Computed values

Crystal  Space group  Case  measured  Functional  Remark  Result
In3AlN4  Pm  -3% biaxial strain in the (001) plane  -  PBEsol+D3(BJ)  -  average electron effective mass 0.09 m_0
C (carbon)  No. 227  +4.5% uniaxial strain along [001], other dimensions held  unstrained C (diamond, Fd-3m): band gap 5.4 eV (300 K)  PBEsol0  -  theoretical band gap 5.8 eV
Al2SbAs  P-4m2  at 4 GPa  -  AM05  -  average volume per atom 25 Å^3/atom
Lu-Co-Sn compound Lu4CoSn8  No. 25  -  -  DFT (PBE)  -  average volume per atom 24 Å^3/atom
Gd-Rh-Zn compound GdRhZn  No. 62  -  -  PBE+U  -  unit cell dimension a 7.020 Å; unit cell dimension b 4.109 Å; lattice parameter c 8.137 Å
Na-Ag-Bi compound NaAg4Bi2  No. 166  -  -  DFT (PBEsol)  -  D(E) averaged from about 0.2 eV below to about 0.2 eV above EF 0.283 states/eV per atom
CrPdOSe  Pm  +1.6% uniaxial strain along [001], other dimensions held  -  SevenNet-0 (machine-learned potential)  doubtful: it relaxed to a cell whose proportions differ from the given one's by over 8%  strain energy 3.019 meV atom⁻¹; uniaxial stress σ (positive in tension) 3.811 GPa
Fe2RuNi  R-3m  -  -  vdW-DF-cx  doubtful: it includes the strain energy of another functional's geometry  enthalpy of formation 0.1 eV per atom
KTlH4N2  No. 6  -  -  DFT (LDA)  without LO-TO splitting  top zone-centre optical mode 3384 1/cm
HgZnTe2  P-4m2  -3% uniaxial strain along [001]  -  DFT (PBE)  without LO-TO splitting  top zone-centre optical mode 161 1/cm
InB3As4  P-43m  -  -  DFT (r2SCAN)  without LO-TO splitting  top zone-centre optical mode 601 1/cm
strontium manganese antimonide SrMnSb2  No. 119  at 8 GPa  SrMnSb2 (orthorhombic Pnma) at ambient pressure: ordered moment 3.8 μB (for Mn, neutron diffraction)  DFT (PBEsol)  -  maximum local spin moment 3.284 Bohr magnetons